Simulation summary

1. V-Ir-Al compound V2Ir3Al in P4/mmm, #123, zinc on the aluminum site, 1 out of 4: r2SCAN a-axis lattice constant 2.801 Å, length of lattice vector c 10.40 Å, mean dopant-site bond length (CN = 12) 2.676 Å, relative change in mean atomic volume 0.071 %
2. HgZn2Te3 (mercury zinc telluride) in C2, #5: r2SCAN a-axis lattice constant 7.825 Å, lattice constant b 4.276 Å, length of lattice vector c 10.10 Å
3. ordered Cs0.5Rb0.5CaBi in P4mm, #99: r2SCAN a-axis lattice constant 5.495 Å, length of lattice vector c 8.826 Å
4. Mn2Fe3Ga3 in Pmmm: r2SCAN a-axis lattice constant 3.644 Å, lattice constant b 3.689 Å, length of lattice vector c 7.714 Å
5. RbPbSbCl6 in P312, #149: r2SCAN a-axis lattice constant 7.268 Å, length of lattice vector c 6.987 Å
6. L12 TiAl3, sodium on the titanium site, 1 out of 8: r2SCAN a-axis lattice constant 3.977 Å, mean dopant-site bond length (CN = 12) 2.853 Å, relative change in mean atomic volume 1.560 %
7. Pb5CdS6 (lead cadmium sulfide) in P-3m1, #164, indium on the cadmium site, 1 out of 4: r2SCAN a-axis lattice constant 4.142 Å, length of lattice vector c 20.60 Å, mean dopant-site bond length (CN = 6) 2.728 Å, relative change in mean atomic volume 0.090 %
8. Nb2O2F3 in C2/c, #15, nitrogen on the oxygen site, 1 out of 8: r2SCAN a-axis lattice constant 12.96 Å, lattice constant b 5.148 Å, length of lattice vector c 5.722 Å, mean dopant-site bond length (CN = 3) 1.983 Å, relative change in mean atomic volume -0.055 %
9. MgLa2PtO6 in P21/c, Cu substituting for Mg, 1 in 4: HSE06 a-axis lattice constant 5.536 Å, lattice constant b 5.624 Å, length of lattice vector c 9.695 Å, mean dopant-site bond length (CN = 6) 2.082 Å, relative change in mean atomic volume 0.185 %
10. HP-clinoenstatite MgSiO3, niobium on the silicon site, 1 out of 8: HSE06 a-axis lattice constant 9.546 Å, lattice constant b 8.892 Å, length of lattice vector c 5.087 Å, mean dopant-site bond length (CN = 4) 1.925 Å, relative change in mean atomic volume 3.184 %
11. HfV3O8 (hafnium vanadium oxide) in Cm, #8: r2SCAN a-axis lattice constant 12.32 Å, lattice constant b 3.762 Å, length of lattice vector c 6.551 Å
12. In5AlP4Sb2 in P1, Sn substituting for In (site 1 of 5), 1 in 20: r2SCAN a-axis lattice constant 4.305 Å, lattice constant b 7.419 Å, length of lattice vector c 11.32 Å, mean dopant-site bond length (CN = 4) 2.649 Å, relative change in mean atomic volume 0.685 %
13. NbW2SnS8 in P3m1: r2SCAN+rVV10 a-axis lattice constant 3.310 Å, length of lattice vector c 24.64 Å
14. BaIrRhB2 (barium iridium rhodium boride) in I-4m2, #119: r2SCAN a-axis lattice constant 3.922 Å, length of lattice vector c 11.46 Å
15. NaIrS2 (sodium iridium sulfide) in R-3m, #166, arsenic on the sulfur site, 1 out of 26: r2SCAN a-axis lattice constant 3.655 Å, length of lattice vector c 18.53 Å, mean dopant-site bond length (CN = 3) 2.409 Å, relative change in mean atomic volume 0.656 %
16. ordered In0.2Ga0.2Al0.6Sb in P1, #1, mercury on the aluminum site (site 3 of 3), 1 out of 9: r2SCAN a-axis lattice constant 4.418 Å, lattice constant b 6.263 Å, length of lattice vector c 11.72 Å, mean dopant-site bond length (CN = 4) 2.780 Å, relative change in mean atomic volume 0.681 %
17. ordered Mg0.25Cd0.75Se0.25Te0.75 in Amm2, #38, arsenic on the selenium site, 1 out of 4: r2SCAN a-axis lattice constant 4.528 Å, lattice constant b 9.109 Å, length of lattice vector c 12.85 Å, mean dopant-site bond length (CN = 4) 2.613 Å, relative change in mean atomic volume -0.188 %
18. Hf2NbCr2C5 (hafnium niobium chromium carbide) in R3m, #160: r2SCAN a-axis lattice constant 3.172 Å, length of lattice vector c 37.26 Å
19. MnGaGe (manganese gallium germanide) in P4/nmm, #129, sodium on the germanium site, 1 out of 8: r2SCAN a-axis lattice constant 4.059 Å, length of lattice vector c 5.959 Å, mean dopant-site bond length (CN = 9) 2.873 Å, relative change in mean atomic volume 2.680 %
20. Yb7Au3 in P63mc: r2SCAN a-axis lattice constant 10.12 Å, length of lattice vector c 6.407 Å [measured: a = 10.372, c = 6.514 Å (diffraction)]
21. ordered Mo0.5W0.5B2 in Cm, #8: r2SCAN a-axis lattice constant 5.223 Å, lattice constant b 3.013 Å, length of lattice vector c 7.189 Å, ρ_calc 9.775 g/cm³, mean distance to the closest neighbouring atom 1.936 Å, average distance d_avg from W to the 10 nearest atoms 2.341 Å
22. roquesite (CuInS2): r2SCAN a-axis lattice constant 5.521 Å, length of lattice vector c 11.13 Å [measured: a = 5.52 Å (298 K)]
23. ordered Sn0.1875Si0.3125Ge0.5 in Pm, #6: r2SCAN a-axis lattice constant 7.057 Å, lattice constant b 4.068 Å, length of lattice vector c 13.54 Å
24. 2H-ZnSe, iron on the zinc site, doped with 5.56% iron: r2SCAN a-axis lattice constant 4.001 Å, length of lattice vector c 6.572 Å, mean dopant-site bond length (CN = 4) 2.453 Å, relative change in mean atomic volume 0.088 %